First-principles data

At the PET-MAD-S 1.6 (machine-learned potential) level, ordered Mg0.5Zn0.5Se [P3m1] shows an elastic stiffness constant C44 of 17.74 GPa, a polycrystalline Poisson's ratio ν (Hill average) of 0.320, a v_L (polycrystal) of 4.409 km s⁻¹, an isotropic aggregate V_S of 2.271 km s⁻¹ and a Debye temperature from elastic constants of 260.5 K.

At the DFT (r2SCAN) level, K3ClI2 [P-3m1] (-2.4% biaxial strain in the (11-20) plane) shows an atomic volume of 38.6 Å³ per atom.

According to DFT (LDA), RuFe [Pm-3m] has a density of electronic states g(E) within roughly 0.2 eV on either side of the Fermi level of 1.256 states/eV per atom, a Fermi velocity averaged over the Fermi surface of 4.274 10⁵ m/s, a spin polarization near the Fermi level of -32.42 %, an arithmetic mean of the Voigt and Reuss shear moduli of 92.03 GPa, a Hill-averaged Young's modulus of 248.7 GPa and an elastic stiffness constant C11 of 320.4 GPa.

Experiment gives SiO2 (C2221) a = 5.034, b = 8.755, c = 8.212 Å (diffraction, on the paper's own axes). Experiment gives unstrained SiO2 (α-tridymite, C2221) a density of 2.26 g/cm³ (natural mineral). According to DFT-PBEsol, orthorhombic tridymite (SiO2) [C2221] (+1.5% uniaxial strain along [010]) has a lattice constant a of 5.009 Å, a cell parameter along the b axis of 9.009 Å, a lattice parameter c of 8.292 Å, a crystal density of 2.133 g/cm^3, a mean nearest-neighbour (NN) spacing of 1.615 Å and a minimum first-shell distance around Si of 1.610 Å.

According to DFT-PBEsol, BaPTe3 [P2_1/c] has an atomic volume of 33.4 Å³ per atom.

According to DFT-PBEsol, FePt2Co [P4/mmm] has a total magnetic moment per atom of 1.37 μ_B/atom.

At the DFT-PBE level, MgCo7O8 [P3m1] (remark: not the ground state) shows a crystal density of 4.958 g/cm^3, a mean nearest-neighbour (NN) spacing of 1.967 Å, a lattice constant a of 3.235 Å, a lattice parameter c of 20.87 Å and an average Co-site bond length (4 nearest neighbors) of 1.974 Å.

According to PET-OMat-S+D3(BJ) (machine-learned potential), In2Ga2AlP5 [C2] (Imm2 order) has an atomic volume of 22.2 Å³ per atom.